Simulation summary

[PBEsol] Ni2NBr [P3m1]: a = 3.239 Å, lattice parameter c = 6.066 Å, volumetric mass density = 6.368 g/cm3, ⟨d_NN⟩ = 1.961 Å, minimum first-shell distance around N = 1.737 Å, longest center-to-vertex distance in the N coordination polyhedron = 1.876 Å
[HSE06@PBE] Ga5Al3N8 [Cm], Cm order with 58% unlike pairs: calculated direct gap E_g,dir = 3.824 eV
[LDA] hexagonal InN (remark: doubtful): second-order elastic constant C44 = 48.68 GPa, polycrystalline Poisson's ratio ν (Hill average) = 0.333, Vickers hardness (empirical model) = 8.270 GPa, polycrystalline longitudinal elastic wave velocity v_l = 5.561 km s⁻¹, transverse elastic wave velocity in the polycrystal = 2.781 km s⁻¹, elastic-constant Debye temperature T_D = 375.8 K [expt.: Vickers hardness 11.2 GPa, Debye temperature 660 K (wurtzite, calorimetric, calorimetry); InN (P63mc): C44 55 GPa (film, grazing-incidence inelastic x-ray scattering)]
[SevenNet-0 (machine-learned potential)] SrNiMnAs2 [I-4m2]: bulk modulus = 53 GPa